crystal & space group & case & experimental value & theory & result \\
\hline
MgZnTe2 & R3m & -0.5% uniaxial strain along [11-20] & - & GGA-PBEsol & atomic volume 30.5 Å³/atom \\
LiNbO3 & C2/m & +1% biaxial strain in the (001) plane & unstrained LiNbO3 (R3c): density = 4.6 g/cm³ & GGA-PBEsol & unit-cell parameter a 5.071 Å; unit-cell parameter b 9.713 Å; c-axis lattice parameter 5.045 Å; mass density 4.029 g/cm³; mean nearest-neighbor separation 1.967 Å; min. O–1NN distance 1.943 Å \\
Ga2AsBi & P-4m2 & at 0.5 GPa & - & LDA (VWN) & DOS within ~0.2 eV of E_F 0.423 states/eV per atom; mean Fermi speed 9.587 10⁵ m/s \\
B-tantalum(V) oxide & C2/c & - & Ta2O5 (Pmmm): volume = 12.73 Å³/atom (diffraction) & r²SCAN & atomic volume 12.0 Å³/atom \\